First-principles data

[r²SCAN+rVV10 shifted to the HSE06 gap] CsAsSe₃ [#4]: long-wavelength index of refraction = 2.49, high-frequency dielectric constant ε_∞ = 6.19, optical constant n at 589 nm = 3.03, optical anisotropy Δn in the long-wavelength limit = 0.330, double refraction for 589 nm light = 0.788, direct-transition absorption onset at α = 1 × 10⁴ cm⁻¹ = 2.09 eV
[r²SCAN shifted to the HSE06 gap] Sm2GaSbO7 [Imma]: long-wavelength index of refraction = 1.98, high-frequency dielectric constant ε_∞ = 3.90, optical constant n at 589 nm = 2.01, optical anisotropy Δn in the long-wavelength limit = 0.027, double refraction for 589 nm light = 0.029, Abbe number V_d = 40
[r²SCAN+U shifted to the HSE06 gap] Li₃CrV₄O₈ [#12]: long-wavelength index of refraction = 3.11, high-frequency dielectric constant ε_∞ = 9.68, optical anisotropy Δn in the long-wavelength limit = 1.739, double refraction for 589 nm light = 2.036, direct-transition absorption onset at α = 1 × 10⁴ cm⁻¹ = 0.96 eV, calculated offset of the absorption onset above the band gap = 0.14 eV
[r²SCAN shifted to the HSE06 gap] Cs₃AmSb₂O₆ [#164]: long-wavelength index of refraction = 1.84, high-frequency dielectric constant ε_∞ = 3.39, optical constant n at 589 nm = 1.89, optical anisotropy Δn in the long-wavelength limit = 0.077, double refraction for 589 nm light = 0.097, Abbe number V_d = 19
[r²SCAN+rVV10 shifted to the HSE06 gap] ordered Cs₁.₅Na₀.₅Te [#72]: long-wavelength index of refraction = 2.02, high-frequency dielectric constant ε_∞ = 4.06, optical constant n at 589 nm = 2.16, optical anisotropy Δn in the long-wavelength limit = 0.040, double refraction for 589 nm light = 0.066, direct-transition absorption onset at α = 1 × 10⁴ cm⁻¹ = 2.88 eV
[r²SCAN shifted to the HSE06 gap] Sr₂Pb₂Cu₃CmO₈ [#10]: long-wavelength index of refraction = 2.44, high-frequency dielectric constant ε_∞ = 5.95, optical constant n at 589 nm = 2.73, optical anisotropy Δn in the long-wavelength limit = 0.151, double refraction for 589 nm light = 0.194, direct-transition absorption onset at α = 1 × 10⁴ cm⁻¹ = 2.19 eV
[r²SCAN+rVV10 shifted to the HSE06 gap] K₂SrNpS₄ [#10]: long-wavelength index of refraction = 2.08, high-frequency dielectric constant ε_∞ = 4.33, optical constant n at 589 nm = 2.18, optical anisotropy Δn in the long-wavelength limit = 0.156, double refraction for 589 nm light = 0.206, direct-transition absorption onset at α = 1 × 10⁴ cm⁻¹ = 2.68 eV
[r²SCAN+rVV10 shifted to the HSE06 gap] RbKAsH [#8]: long-wavelength index of refraction = 1.97, high-frequency dielectric constant ε_∞ = 3.88, optical constant n at 589 nm = 2.34, optical anisotropy Δn in the long-wavelength limit = 0.134, double refraction for 589 nm light = 0.437, direct-transition absorption onset at α = 1 × 10⁴ cm⁻¹ = 2.00 eV
[r²SCAN+U shifted to the HSE06 gap] AuCr(SO₄)₂ [#12]: long-wavelength index of refraction = 1.75, high-frequency dielectric constant ε_∞ = 3.08, optical constant n at 589 nm = 1.79, optical anisotropy Δn in the long-wavelength limit = 0.047, double refraction for 589 nm light = 0.061, Abbe number V_d = 25
[r²SCAN shifted to the HSE06 gap] Eu₂ThH₈ [#71]: long-wavelength index of refraction = 2.97, high-frequency dielectric constant ε_∞ = 8.81, optical constant n at 589 nm = 2.00, optical anisotropy Δn in the long-wavelength limit = 0.327, double refraction for 589 nm light = 0.478, direct-transition absorption onset at α = 1 × 10⁴ cm⁻¹ = 1.25 eV
[r²SCAN+rVV10 shifted to the HSE06 gap] Cs₃TaTe₄ [#217]: long-wavelength index of refraction = 2.25, high-frequency dielectric constant ε_∞ = 5.06, optical constant n at 589 nm = 2.61, direct-transition absorption onset at α = 1 × 10⁴ cm⁻¹ = 2.22 eV, calculated offset of the absorption onset above the band gap = 0.00 eV, direct-transition absorption onset at α = 10 × 10⁴ cm⁻¹ = 2.61 eV
[r²SCAN shifted to the HSE06 gap + SOC] tetragonal BiOBr [P4/nmm]: long-wavelength index of refraction = 2.52, high-frequency dielectric constant ε_∞ = 6.37, optical constant n at 589 nm = 2.69, optical anisotropy Δn in the long-wavelength limit = 0.243, double refraction for 589 nm light = 0.293, Abbe number V_d = 11; vs measured: BiOBr (layered BiOBr, P4/nmm): refractive index = 2.2 (nanostructure, at 1550 nm, in the basal plane, spectral ellipsometry)
[r²SCAN+rVV10 shifted to the HSE06 gap] ordered Hg₀.₅Cd₀.₅Te [#31]: long-wavelength index of refraction = 3.02, high-frequency dielectric constant ε_∞ = 9.15, optical constant n at 589 nm = 3.21, optical anisotropy Δn in the long-wavelength limit = 0.036, double refraction for 589 nm light = 0.029, direct-transition absorption onset at α = 1 × 10⁴ cm⁻¹ = 0.79 eV
[r²SCAN shifted to the HSE06 gap] LiGdAuIn [#216]: long-wavelength index of refraction = 4.92, high-frequency dielectric constant ε_∞ = 24.2, optical constant n at 589 nm = 3.68, direct-transition absorption onset at α = 1 × 10⁴ cm⁻¹ = 0.81 eV, calculated offset of the absorption onset above the band gap = 0.60 eV, direct-transition absorption onset at α = 10 × 10⁴ cm⁻¹ = 1.16 eV
[r²SCAN shifted to the HSE06 gap] IrPTe [Pmn21]: long-wavelength index of refraction = 3.86, high-frequency dielectric constant ε_∞ = 14.9, optical constant n at 589 nm = 4.91, optical anisotropy Δn in the long-wavelength limit = 0.206, double refraction for 589 nm light = 0.868, direct-transition absorption onset at α = 1 × 10⁴ cm⁻¹ = 1.89 eV
[r²SCAN+U shifted to the HSE06 gap] Be₂CoCl₆ [#15]: long-wavelength index of refraction = 1.69, high-frequency dielectric constant ε_∞ = 2.86, optical constant n at 589 nm = 1.71, optical anisotropy Δn in the long-wavelength limit = 0.009, double refraction for 589 nm light = 0.010, Abbe number V_d = 45
[r²SCAN shifted to the HSE06 gap] CuSe₃O₉ [#9]: long-wavelength index of refraction = 1.78, high-frequency dielectric constant ε_∞ = 3.17, optical constant n at 589 nm = 1.82, optical anisotropy Δn in the long-wavelength limit = 0.114, double refraction for 589 nm light = 0.127, Abbe number V_d = 31
[r²SCAN shifted to the HSE06 gap] Bi3B7O12 [P-1]: long-wavelength index of refraction = 2.48, high-frequency dielectric constant ε_∞ = 6.13, optical constant n at 589 nm = 3.49, optical anisotropy Δn in the long-wavelength limit = 0.924, double refraction for 589 nm light = 2.893, direct-transition absorption onset at α = 1 × 10⁴ cm⁻¹ = 1.38 eV
[r²SCAN shifted to the HSE06 gap] skutterudite Sn₃Ir₂S₃: long-wavelength index of refraction = 3.46, high-frequency dielectric constant ε_∞ = 11.9, optical constant n at 589 nm = 4.10, optical anisotropy Δn in the long-wavelength limit = 0.018, double refraction for 589 nm light = 0.114, direct-transition absorption onset at α = 1 × 10⁴ cm⁻¹ = 1.46 eV
[r²SCAN+rVV10 shifted to the HSE06 gap] CeH₂Cl₆ [#15]: long-wavelength index of refraction = 1.86, high-frequency dielectric constant ε_∞ = 3.47, optical constant n at 589 nm = 1.98, optical anisotropy Δn in the long-wavelength limit = 0.120, double refraction for 589 nm light = 0.163, direct-transition absorption onset at α = 1 × 10⁴ cm⁻¹ = 2.74 eV
[r²SCAN+rVV10 shifted to the HSE06 gap] C3H2O4 [P41212]: long-wavelength index of refraction = 1.57, high-frequency dielectric constant ε_∞ = 2.47, optical constant n at 589 nm = 1.59, optical anisotropy Δn in the long-wavelength limit = 0.105, double refraction for 589 nm light = 0.116, Abbe number V_d = 47
[r²SCAN+rVV10 shifted to the HSE06 gap] ordered Cs₀.₅K₀.₅PbAs [#156]: long-wavelength index of refraction = 3.28, high-frequency dielectric constant ε_∞ = 10.8, optical constant n at 589 nm = 3.77, optical anisotropy Δn in the long-wavelength limit = 0.437, double refraction for 589 nm light = 1.073, direct-transition absorption onset at α = 1 × 10⁴ cm⁻¹ = 0.88 eV
[r²SCAN shifted to the HSE06 gap] Fr₂AgF₆ [#139]: long-wavelength index of refraction = 1.69, high-frequency dielectric constant ε_∞ = 2.86, optical constant n at 589 nm = 1.66, optical anisotropy Δn in the long-wavelength limit = 0.008, double refraction for 589 nm light = 0.153, direct-transition absorption onset at α = 1 × 10⁴ cm⁻¹ = 2.02 eV
[r²SCAN shifted to the HSE06 gap] Na₃Ho₂ErS₆ [#12]: long-wavelength index of refraction = 2.21, high-frequency dielectric constant ε_∞ = 4.88, optical constant n at 589 nm = 2.31, optical anisotropy Δn in the long-wavelength limit = 0.112, double refraction for 589 nm light = 0.139, Abbe number V_d = 16
[r²SCAN shifted to the HSE06 gap] Li2USe3 [Cmmm]: long-wavelength index of refraction = 2.30, high-frequency dielectric constant ε_∞ = 5.29, optical constant n at 589 nm = 2.45, optical anisotropy Δn in the long-wavelength limit = 0.179, double refraction for 589 nm light = 0.257, direct-transition absorption onset at α = 1 × 10⁴ cm⁻¹ = 2.50 eV
[r²SCAN+rVV10 shifted to the HSE06 gap] C16H32N2O9 [C2]: long-wavelength index of refraction = 1.63, high-frequency dielectric constant ε_∞ = 2.65, optical constant n at 589 nm = 1.64, optical anisotropy Δn in the long-wavelength limit = 0.012, double refraction for 589 nm light = 0.012, Abbe number V_d = 76
[r²SCAN+rVV10 shifted to the HSE06 gap] CuAsO2 [P-1]: long-wavelength index of refraction = 2.26, high-frequency dielectric constant ε_∞ = 5.11, optical constant n at 589 nm = 2.38, optical anisotropy Δn in the long-wavelength limit = 0.329, double refraction for 589 nm light = 0.420, direct-transition absorption onset at α = 1 × 10⁴ cm⁻¹ = 3.20 eV
[r²SCAN shifted to the HSE06 gap] Gd5Y3O12 [I212121]: long-wavelength index of refraction = 1.93, high-frequency dielectric constant ε_∞ = 3.73, optical constant n at 589 nm = 1.96, optical anisotropy Δn in the long-wavelength limit = 0.000, double refraction for 589 nm light = 0.000, Abbe number V_d = 42
[r²SCAN+rVV10 shifted to the HSE06 gap] Rb2TlAs [P21/m]: long-wavelength index of refraction = 2.91, high-frequency dielectric constant ε_∞ = 8.48, optical constant n at 589 nm = 2.79, optical anisotropy Δn in the long-wavelength limit = 0.970, double refraction for 589 nm light = 0.133, direct-transition absorption onset at α = 1 × 10⁴ cm⁻¹ = 0.95 eV
[r²SCAN+rVV10 shifted to the HSE06 gap] C₄H₄N₄Cl₂ [#14]: long-wavelength index of refraction = 1.91, high-frequency dielectric constant ε_∞ = 3.65, optical constant n at 589 nm = 2.02, optical anisotropy Δn in the long-wavelength limit = 0.469, double refraction for 589 nm light = 0.597, Abbe number V_d = 7.5
[r²SCAN shifted to the HSE06 gap] Bi2WO6 [C2/m]: long-wavelength index of refraction = 2.41, high-frequency dielectric constant ε_∞ = 5.83, optical constant n at 589 nm = 2.52, optical anisotropy Δn in the long-wavelength limit = 0.082, double refraction for 589 nm light = 0.108, Abbe number V_d = 18
[r²SCAN shifted to the HSE06 gap + SOC] Pb3Bi2Se2S4 [R-3m]: long-wavelength index of refraction = 4.31, high-frequency dielectric constant ε_∞ = 18.6, optical constant n at 589 nm = 4.69, optical anisotropy Δn in the long-wavelength limit = 0.239, double refraction for 589 nm light = 0.237, direct-transition absorption onset at α = 1 × 10⁴ cm⁻¹ = 0.57 eV